DFT results

Compound  Space group  Case  Theory  Result  expt.
SrPtSc2S6  P-1  -  r2SCAN+rVV10  density 3.90 g cm⁻³; cohesive energy of the solid 5.18 eV per atom  -
Co5B2P  I4/mcm  -  r²SCAN  maximum on-site magnetic moment 1.30 μ_B; μ0M 0.92 T; Fermi-level spin polarization magnitude 26 %; energy advantage of parallel spin alignment over the best alternative arrangement 6 meV per magnetic atom  -
Tl3MnFeS4  P1  -  r²SCAN  volume per atom 26.9 Å^3/atom  -
CsAlO2  Cmce  -  GGA-PBE  volume per atom 19.5 Å^3/atom  CsAlO2 (Fd-3m): volume = 16.60 Å³/atom (diffraction)
FeO(OH)  Pca21  -  r²SCAN  E(lowest non-altermagnetic order) − E(lowest altermagnetic order) 55.3 meV per magnetic atom  -
Li3AgO2  Ibam  element: Ag  PBEsol, harmonic  lowest Γ-point optical phonon frequency (PBEsol, negative if imaginary) -142 cm-1; PBEsol maximum zone-center phonon frequency without the nonanalytic term 581 cm-1; minimum phonon wavenumber over wave vectors that double the unit cell (DFT-PBEsol, negative when imaginary) -139 cm-1; PBEsol minimum phonon frequency ω_min (negative if imaginary, otherwise set to 0) -142 cm-1; maximum lattice vibrational frequency at the PBEsol level 678 cm-1  -
La2RhAs2  P63/mmc  -  r²SCAN  density 7.03 g cm⁻³; energy relative to competing phases 48 meV/atom; cohesive energy of the solid 5.27 eV per atom; density of states at the Fermi level 0.68 per eV per atom  -
ZnInSnN3  Cm  -  r2SCANh  heat of formation -0.06 eV per atom  -